Sr₂RuTaO₆ (strontium ruthenium tantalum oxide) in C2/m by DFT (r2SCAN) → ρ_calc 7.30 g/cc, ΔE vs. competing phases 15 meV/atom, atomisation energy per atom 6.24 eV/atom, DOS(EF) 0.26 per eV per atom
CeB₂C₂ in P4/mbm by DFT (r2SCAN) → largest site-resolved magnetic moment 0.80 Bohr magnetons, net magnetization 0.00 T, spin polarization ratio at the Fermi energy (absolute value) 0.0 %, energy of the lowest non-ferromagnetic order relative to the ferromagnetic state -8 meV per magnetic atom [observed: ordered moment 1.5 μB (for Ce, 4.7 K, neutron powder diffraction)]
C2Cl6 in C2/m, scheme: MBD, parts: molecules by PBE+MBD → equilibrium volume V0 at the PBE+MBD level 24.51 Å^3/atom, PBE+MBD lattice energy 48.6 kJ mol⁻¹ [observed: C2Cl6 (Pnma): volume 23.49 Å³/atom (293 K, diffraction)]
MgVO₂ (magnesium vanadium oxide) in I4₁/amd by r²SCAN+U → volume per atom 10 Å^3/atom
B20 RhSi by DFT (r2SCAN) → bulk modulus 246 GPa
intermetallic Co₆IrPd in P6̄m2 by DFT (r2SCAN) → ρ_calc 11.46 g/cc, ΔE vs. competing phases 21 meV/atom, atomisation energy per atom 4.93 eV/atom, DOS(EF) 0.84 per eV per atom
Zr₅ZnSb₃ (zirconium zinc antimonide) in P6₃/mcm by DFT (r2SCAN) → energy released on F₂ uptake 9.53 eV per molecule, F₂ mass uptake (step 1) 16.1 %
CsNaMoO₄ (cesium sodium molybdenum oxide) in P3 by r²SCANh → theoretical band gap 5.9 eV
LiCaCl3 in R3c by r²SCAN0 → theoretical band gap 8.3 eV
PbMgTi₂O₆ (lead magnesium titanium oxide) in R3̄ by r²SCAN+rVV10 → modulus of rigidity 42 GPa, tensile modulus 102 GPa
CrRhTeO₆ in P4̄2₁m by r²SCAN+U → net spin moment 0.0 μB/atom
CsIn₂CrCl₆ (cesium indium chromium chloride) in Cm by r²SCAN+U → formation enthalpy -1.4 eV/atom